Calculated properties

Calculations on the (11-20) facet of CuAl [P-6m2, #187] (film 5.5 angstroms in thickness) with LDA (remark: doubtful) yield a density of states within about 0.2 eV of the Fermi level of 0.468 states/eV per atom. Calculations on the (110) surface of tetragonal LaC2 [I4/mmm] (8.4 Å film) with LDA yield a density of states within about 0.2 eV of the Fermi level of 0.279 states/eV per atom. Calculations on ReTaSi$_4$ [C2/m, #12] with PBE yield a density of states within about 0.2 eV of the Fermi level of 0.198 states/eV per atom. With PW91, we obtain for the (11-20) surface of Fe2SeTe [P-6m2] (3.9 Å film) a density of states within about 0.2 eV of the Fermi level of 1.420 states/eV per atom, a spin polarisation near the Fermi level of -28.97 % and a largest spin moment on one atom of 2.179 μB. With PBEsol, we obtain for the (001) facet of NiPd$_2$IrGe$_2$ [P-4m2, #115] (film 19.1 angstroms in thickness) a density of states within about 0.2 eV of the Fermi level of 0.456 states/eV per atom. Calculations on the (100) facet of ThCr2Si2-type Ni$_2$BaAs$_2$ (film 8.2 angstroms in thickness) with PBEsol yield a density of states within about 0.2 eV of the Fermi level of 0.845 states/eV per atom. Calculations on the (0001) surface of CoNi2 [P-3m1] (12.0 Å film) with r2SCAN yield a density of states within about 0.2 eV of the Fermi level of 0.961 states/eV per atom, a spin polarisation near the Fermi level of -69.98 % and a largest spin moment on one atom of 1.932 μB. Calculations on the (11-20) facet of MoHfN$_2$ [P-6m2, #187] (film 7.3 angstroms in thickness) with revPBE yield a density of states within about 0.2 eV of the Fermi level of 0.550 states/eV per atom. With PBE, we obtain for a (11-20) slab of Al$_4$P$_2$S$_3$ (film thickness ~8 Å, plane indexed on the ordered lattice, Se replacing the outermost S atoms) (remark: doubtful) a density of states within about 0.2 eV of the Fermi level of 0.564 states/eV per atom. With PBEsol, we obtain for the (110) facet of bcc Ta (film 7.0 angstroms in thickness) a density of states within about 0.2 eV of the Fermi level of 1.295 states/eV per atom. With PBEsol, we obtain for the (110) surface of IrCoAl2 [Fm-3m] (4.1 Å film) a density of states within about 0.2 eV of the Fermi level of 1.191 states/eV per atom. Calculations on L12 GaFe$_3$ with r2SCAN yield a density of states within about 0.2 eV of the Fermi level of 0.417 states/eV per atom, a mean Fermi velocity of 3.588 10⁵ m/s, a spin polarisation near the Fermi level of -36.41 % and a largest spin moment on one atom of 2.617 μB. As measured, GaFe3 (Fm-3m) has an ordered moment of 2.5 μB (for Fe). With PBEsol, we obtain for the (100) surface of NaFeAs [P4/nmm] (7.7 Å film) (remark: doubtful) a density of states within about 0.2 eV of the Fermi level of 1.176 states/eV per atom. Calculations on the (11-20) facet of TiO [P-6m2, #187] (film 7.0 angstroms in thickness) with PBEsol yield a density of states within about 0.2 eV of the Fermi level of 0.870 states/eV per atom. Calculations on the (100) surface of HfTa2O6 [I4/mmm] (7.1 Å film) with revPBE yield a density of states within about 0.2 eV of the Fermi level of 0.153 states/eV per atom. Calculations on Ru$_2$TaTi [P4/mmm, #123] with AM05 yield a density of states within about 0.2 eV of the Fermi level of 0.769 states/eV per atom and a mean Fermi velocity of 3.183 10⁵ m/s. With PBEsol, we obtain for the (110) facet of CaBaSi$_4$ [C222$_1$, #20] (film 6.5 angstroms in thickness) (remark: doubtful) a density of states within about 0.2 eV of the Fermi level of 0.402 states/eV per atom. With PBE, we obtain for the (001) facet of Au$_4$Ti [I4/m, #87] (film 7.9 angstroms in thickness) a density of states within about 0.2 eV of the Fermi level of 0.643 states/eV per atom. Calculations on Al$_2$GaLa$_2$As [Imm2, #44] with r2SCAN yield a density of states within about 0.2 eV of the Fermi level of 0.207 states/eV per atom. With PBEsol, we obtain for the (001) facet of fcc In (film 21.6 angstroms in thickness) (remark: doubtful) a density of states within about 0.2 eV of the Fermi level of 0.489 states/eV per atom. With PBEsol, we obtain for the (110) surface of Ti2AgCu [P4mm] (8.9 Å film) a density of states within about 0.2 eV of the Fermi level of 0.877 states/eV per atom. Calculations on the (100) surface of Cu3Al [Pmmn] (6.3 Å film) with LDA yield a density of states within about 0.2 eV of the Fermi level of 0.427 states/eV per atom. Calculations on the (100) surface of WMoSi4 [Cmmm] (6.7 Å film) with PBE yield a density of states within about 0.2 eV of the Fermi level of 0.619 states/eV per atom. Calculations on the (0001) facet of dhcp Co (film 6.0 angstroms in thickness) with PBEsol yield a density of states within about 0.2 eV of the Fermi level of 1.257 states/eV per atom, a spin polarisation near the Fermi level of -76.73 % and a largest spin moment on one atom of 1.788 μB. Calculations on the (001) facet of MoSi2-type CuHf$_2$ (film 22.3 angstroms in thickness) with r2SCAN yield a density of states within about 0.2 eV of the Fermi level of 1.080 states/eV per atom. With LDA, we obtain for the (010) facet of Mo$_3$NbTaTi [Cmm2, #35] (film 9.1 angstroms in thickness) a density of states within about 0.2 eV of the Fermi level of 1.032 states/eV per atom. Calculations on a nanosheet of ZrHfSe$_2$Te$_2$ [Pm, #6] (layer number N = 1) with PBE+D3(BJ) (remark: doubtful: the k-mesh, or the interpolation on it, may be too coarse) yield a density of states within about 0.2 eV of the Fermi level of 0.200 states/eV per atom. Calculations on the (11-20) surface of TaNbC2 [R-3m] (7.8 Å film) with LDA yield a density of states within about 0.2 eV of the Fermi level of 0.497 states/eV per atom. With r2SCAN, we obtain for a (111) slab of Pt$_3$Gd (t ≈ 9 Å, outermost Gd atoms replaced with La) a density of states within about 0.2 eV of the Fermi level of 0.828 states/eV per atom, a spin polarisation near the Fermi level of 3.21 % and a largest spin moment on one atom of 6.992 μB. Calculations on C54 TiGe2 [Fddd] with PBE yield a density of states within about 0.2 eV of the Fermi level of 0.357 states/eV per atom. With PBEsol, we obtain for the (110) facet of Ru$_2$NbTi [P4/mmm, #123] (film 8.6 angstroms in thickness) a density of states within about 0.2 eV of the Fermi level of 0.719 states/eV per atom. Calculations on the (11-20) facet of Al$_2$Ti$_4$CN [P-3m1, #164] (film 7.6 angstroms in thickness) with r2SCAN yield a density of states within about 0.2 eV of the Fermi level of 0.671 states/eV per atom.